DFT results

Li$_{8}$Y (space group I4/mmm)
functional: r2SCAN
average volume per atom: 22.7 Å³ per atom

NaW3Se9 (space group P1)
functional: r2SCAN+rVV10
average volume per atom: 23.9 Å³ per atom

KBi(CO$_{3}$)$_{2}$ (space group C2/c)
functional: HSE06
average volume per atom: 14.6 Å³ per atom

BaGaH$_{5}$ (space group Pmn2$_{1}$)
functional: r2SCAN
average volume per atom: 14.0 Å³ per atom

BaHg$_{2}$Bi$_{2}$ (space group R-3m)
functional: r2SCAN+rVV10
average volume per atom: 31.4 Å³ per atom

CuAt (space group F-43m)
functional: r2SCAN+rVV10
average volume per atom: 29.7 Å³ per atom

SnAs$_{2}$S (space group Pmn2$_{1}$)
functional: rev-vdW-DF2
average volume per atom: 23.8 Å³ per atom

fergusonite LuNbO$_{4}$
functional: HSE06
average volume per atom: 11.9 Å³ per atom

beta-SnSe (space group Cmcm)
functional: rev-vdW-DF2
average volume per atom: 26.8 Å³ per atom
experiment: SnSe (Fm-3m): volume 27.27 Å³/atom (diffraction)

Cu$_{3}$Te$_{2}$Se (space group Pmmn)
functional: r2SCAN+rVV10
average volume per atom: 21.3 Å³ per atom

LiIr$_{2}$Ga (space group Fm-3m)
functional: PBEsol
average volume per atom: 12.8 Å³ per atom

Ca$_{2}$Sn$_{5}$Sb (space group P4/mmm)
functional: PBEsol
average volume per atom: 25.9 Å³ per atom

Na3Mg3HgPb2 (space group P-62m)
functional: r2SCAN
average volume per atom: 25.1 Å³ per atom

Th$_{5}$Sn$_{3}$ (space group P6$_{3}$/mcm)
functional: r2SCAN
average volume per atom: 31.3 Å³ per atom
experiment: volume 30.53 Å³/atom (diffraction)

YH (space group P-3m1)
functional: PBEsol
average volume per atom: 16.9 Å³ per atom

NaSbS$_{2}$ (space group R-3m)
functional: optB86b-vdW
average volume per atom: 22.7 Å³ per atom
experiment: NaSbS2 (P-1): volume 23.95 Å³/atom (diffraction)

Zr$_{2}$Cu (space group I4/mcm)
functional: r2SCAN+rVV10
average volume per atom: 18.8 Å³ per atom
experiment: Zr2Cu (I4/mmm): volume 19.33 Å³/atom (diffraction)

RhPdGa (space group Pnma)
functional: r2SCAN
average volume per atom: 14.1 Å³ per atom

LiRhPd$_{2}$Bi$_{2}$ (space group P-3m1)
functional: PBE
average volume per atom: 18.9 Å³ per atom

KRuAs (space group P4/nmm)
functional: r2SCAN+rVV10
average volume per atom: 22.6 Å³ per atom

TlVO$_{3}$ (space group Pbcm)
functional: HSE06+D3
average volume per atom: 17.2 Å³ per atom

Ti$_{2}$O$_{3}$(OH)$_{2}$·2H$_{2}$O (space group C2/m)
functional: r2SCAN
average volume per atom: 8.9 Å³ per atom

GaSb(PO4)2 (space group P1)
functional: r2SCAN
average volume per atom: 14.7 Å³ per atom

K$_{3}$RhH$_{4}$F$_{10}$ (space group P-1)
functional: r2SCAN+rVV10
average volume per atom: 13.0 Å³ per atom

LiMgGa (space group P3m1)
functional: PBEsol
average volume per atom: 17.4 Å³ per atom

OsReO$_{6}$ (space group P4/mmm)
functional: r2SCAN
average volume per atom: 13.1 Å³ per atom

Cu3Au-type PaIr$_{3}$
functional: PBEsol
average volume per atom: 16.4 Å³ per atom
experiment: volume 16.57 Å³/atom (diffraction)

CaAu$_{2}$ (space group Fd-3m)
functional: r2SCAN
average volume per atom: 21.2 Å³ per atom
experiment: CaAu2 (Imma): volume 21.88 Å³/atom (diffraction)

K$_{2}$TeOF$_{4}$ (space group C2/c)
functional: r2SCAN
average volume per atom: 17.7 Å³ per atom
experiment: K2TeOF4 (Cmcm): volume 17.95 Å³/atom (diffraction)

Nb$_{2}$GeH$_{2}$ (space group I4/mmm)
functional: PBE
average volume per atom: 11.4 Å³ per atom

spinel Na$_{2}$WO$_{4}$
functional: PBE0
average volume per atom: 13.7 Å³ per atom
experiment: volume 13.59 Å³/atom (298 K, diffraction)

Li2CuBr2Cl (space group P3m1)
functional: r2SCAN+rVV10
average volume per atom: 22.2 Å³ per atom